Simulation summary

* Na2TaNbO6 [R3]: SevenNet-l3i5 (machine-learned potential) arithmetic mean of the Voigt and Reuss shear moduli 51.71 GPa, Hill-averaged Young's modulus 133.9 GPa, elastic stiffness constant C11 198.2 GPa, elastic stiffness constant C12 71.32 GPa, elastic stiffness constant C13 66.17 GPa, elastic stiffness constant C33 179.4 GPa
* wurtzite InN [P63mc]: rev-vdW-DF2 arithmetic mean of the Voigt and Reuss shear moduli 50.71 GPa, Hill-averaged Young's modulus 133.8 GPa, elastic stiffness constant C11 197.4 GPa, elastic stiffness constant C12 96.89 GPa, elastic stiffness constant C13 78.02 GPa, elastic stiffness constant C33 210.3 GPa; vs observed: C12 = 104 GPa (298 K); InN (P63mc): C11 = 225 GPa (film, grazing-incidence inelastic x-ray scattering), C13 = 108 GPa (film, grazing-incidence inelastic x-ray scattering), C33 = 265 GPa (film, grazing-incidence inelastic x-ray scattering)
* AlInMgO4 [Imma]: SevenNet-0+D3(BJ) (machine-learned potential) arithmetic mean of the Voigt and Reuss shear moduli 66.08 GPa, Hill-averaged Young's modulus 173.5 GPa
* half-Heusler lanthanum platinum bismuthide [F-43m]: r²SCAN arithmetic mean of the Voigt and Reuss shear moduli 34.79 GPa, Hill-averaged Young's modulus 91.78 GPa, elastic stiffness constant C11 148.0 GPa, elastic stiffness constant C12 52.73 GPa, elastic stiffness constant C44 28.13 GPa, polycrystalline Poisson's ratio ν (Hill average) 0.319